Computed values

## Chevrel-phase NaMo6Se8
r²SCAN results
atomic volume: 21 A^3/atom
lab value: volume = 20.66 Å³/atom (300 K, diffraction)

## MnF3 in Fm-3m
r²SCAN+U results
atomic volume: 14 A^3/atom
lab value: MnF3 (C2/c): volume = 12.55 Å³/atom (diffraction)

## Cr2W5O13 in P-1
r²SCAN+U results
formation energy per atom: -2.0 eV atom⁻¹

## Ba4NI4F in Pban
r²SCAN+rVV10 results
volumetric mass density: 5.01 g/cm3
energy relative to competing phases: -5 meV/atom
E_coh: 4.21 eV atom⁻¹

## K2MnBi2 in Ibam
r²SCAN results
atomic volume: 39 A^3/atom

## Mn5Fe4Co6Si5 in I-4
r²SCAN results
maximum magnetic moment on an individual atom: 2.87 Bohr magnetons
net magnetization: 1.13 T
spin polarization ratio at the Fermi energy (absolute value): 100 %
ferromagnetic stabilization energy relative to the lowest competing magnetic order: 35 meV per magnetic atom

## elpasolite Cs2NaCeCl6
r²SCAN results
maximum magnetic moment on an individual atom: 0.99 Bohr magnetons
net magnetization: 0.04 T
ferromagnetic stabilization energy relative to the lowest competing magnetic order: 0.0 meV per magnetic atom

## BaZn2(PO4)2 in R-3
r²SCAN results
formation energy per atom: -2.5 eV atom⁻¹